First-principles data

Al2AsSb (R3m), +2.25% shear strain between [1-100] and [0001]; PBEsol+D3(BJ); theoretical smallest direct gap 0.316 eV
ordered AlP0.5As0.5 (R3m), under biaxial strain of +1% in the (0001) plane; rSCAN; volume 21.9 Å³ per atom
ordered Sr0.5Ba0.5TiO3 (P4/mmm); GW (G0W0@PBE); theoretical smallest direct gap 3.157 eV [observed: Sr0.5Ba0.5TiO3 (alloy, Pm-3m): smallest direct gap = 3.96 eV (film, optical transmittance)]
Hf2CN (P4/mmm), under biaxial strain of +3% in the (100) plane; WC; theoretical band gap 0.00 eV
ordered Ge0.75Si0.25O2 (P2/m), under biaxial strain of +2% in the (100) plane; PET-MAD-S 1.6+D3(BJ) (machine-learned potential); energy relative to the unstrained cell 10.34 meV/atom; mean in-plane stress, positive in tension 9.238 GPa
GeNb3C3Sn (Pm); DFT-PBEsol; volume 16.8 Å³ per atom
SnGeSi (Imm2), +1% axial strain in the [100] direction; DFT-PBE; energy relative to the unstrained cell 0.500 meV/atom; uniaxial stress, positive in tension 0.748 GPa
ScInN2 (P4/nmm); GW (G0W0@PBEsol); theoretical smallest direct gap 1.646 eV
BeZn2 (Amm2), -0.5% biaxial strain in the (100) plane; DFT-PBE; lattice constant a 4.056 Å; lattice constant b 2.654 Å; lattice constant c 14.01 Å; density 6.160 g/cm³; mean distance to the nearest neighbour 2.519 Å; shortest distance from Zn to its first shell of neighbours 2.495 Å
intermetallic Pt2Pb7Sn (Cm), under biaxial strain of +0.5% in the (001) plane; DFT-PBEsol; volume 26.5 Å³ per atom
KFe2S6 (potassium iron sulfide) (Fd-3m); DFT-PBE (remark: not the ground state); lattice constant a 11.43 Å; density 3.052 g/cm³; mean distance to the nearest neighbour 2.374 Å; shortest distance from Fe to its first shell of neighbours 2.261 Å; longest distance from Fe to its first shell of neighbours 2.261 Å
InSbSeTe2, two-dimensional structure; PET-OMat-S (machine-learned potential); lowest optical phonon at the zone centre (negative if imaginary) 17.80 cm⁻¹